Calculated properties

compound & symmetry & theory & volume [Å³/atom] & observed \\
\hline
Sn$_5$Ca$_2$Te$_8$ & P4/mmm & r2SCAN meta-GGA & 33.1 & - \\
SnO$_2$ & P2$_1$/c & HSE06 hybrid DFT & 11.9 & SnO2 (P42/mnm): volume 11.91 Å³/atom (diffraction) \\
ZrCaK$_2$Te$_4$ & P2/m & r2SCAN+rVV10 & 33.9 & - \\
Ti15W17 & Fm-3m & r2SCAN meta-GGA & 16.1 & - \\
InTl$_2$Pd & Cmce & r2SCAN meta-GGA & 24.4 & - \\
Ta$_3$Bi$_2$RbCs$_2$O$_{12}$ & P2$_1$/m & r2SCAN+rVV10 & 19.2 & - \\
AcNbO4 & Cmc21 & r2SCAN+rVV10 & 14.1 & - \\
Cu$_{16}$Mg$_6$Si$_7$ & Fm$\bar{3}$m & GGA-PBEsol & 13.3 & volume 13.63 Å³/atom (diffraction) \\
Cu13Se2S5 & P21 & r2SCAN meta-GGA & 15.8 & - \\
In$_2$Cs$_2$SiSe$_6$ & I4/mcm & HSE06 hybrid DFT & 36.4 & - \\
CsGaPo2 & C2/c & r2SCAN meta-GGA & 43.5 & - \\
C49 TiGe$_2$ & - & r2SCAN meta-GGA & 16.1 & TiGe2 (Fddd): volume 15.97 Å³/atom (diffraction) \\
Ga$_7$Co$_8$Ge$_5$ & P3m1 & r2SCAN meta-GGA & 13.3 & - \\
Ti$_3$Si$_2$N$_6$ & R$\bar{3}$m & r2SCAN meta-GGA & 10.1 & - \\
Pb$_2$Nb$_4$Ta$_{19}$ & I4/m & r2SCAN meta-GGA & 18.5 & - \\
Ac3ThO6 & Ia-3 & r2SCAN meta-GGA & 20.0 & - \\